[MACE-MPA-0 (machine-learned potential)] trigonal MgSi2 (P-3m1, no. 164) (remark: without LO-TO splitting): highest zone-center phonon frequency = 384 cm-1
[MACE-MPA-0 (machine-learned potential)] Ni2InAl3 (Fmm2): bulk modulus = 96 GPa
[PBEsol] tetragonal HgBa2Ca2Zn3O8 (P4/mmm, no. 123), +0.8% uniaxial strain along [100]: volume = 15.0 Å³/atom
[PBE] cristobalite-type germanium(IV) oxide (P4_12_12, no. 92): volume = 15.8 Å³/atom; vs measured: GeO2 (P42/mnm): volume 9.26 Å³/atom (diffraction)
[PET-MAD-S 1.6 (machine-learned potential)] Zr2NbN3 (Immm), +2.4% biaxial strain in the (001) plane: energy relative to the unstrained cell = 14.64 meV/atom, mean in-plane stress, positive in tension = 8.179 GPa
[PBEsol] TiTaAl6 (C2/m), -2% biaxial strain in the (001) plane: longest distance from Ti to its first shell of neighbours = 2.880 Å, strain normal to the (001) plane = 1.244 %
[LDA] 4H-stannic sulfide (P6_3mc, no. 186): volume = 21.8 Å³/atom
[Stillinger-Weber (force field)] Cd5ZnSSe5 (Pm), +3.6% uniaxial strain along [010]: energy relative to the unstrained cell = 8.697 meV/atom, uniaxial stress, positive in tension = 2.945 GPa
[GFN1-xTB (tight binding)] orthorhombic InGaAlP3 (Imm2, no. 44): shear modulus (Hill average) = 32.88 GPa, Young's modulus (Hill average) = 85.59 GPa, Poisson's ratio (Hill average) = 0.301, Vickers hardness (empirical estimate) = 4.965 GPa, longitudinal speed of sound in a polycrystal = 5.638 km/s, transverse speed of sound in a polycrystal = 3.005 km/s
[PBE] cubic Cr3Fe2B (P4_132, no. 213): lattice constant a = 6.360 Å
[r2SCAN] tetragonal ScPb2TaO6 (P4/mmm, no. 123), started as P4/mmm: theoretical band gap = 2.45 eV
[PBEsol] trigonal GaAlAsSb (P3m1, no. 156): volume = 26.0 Å³/atom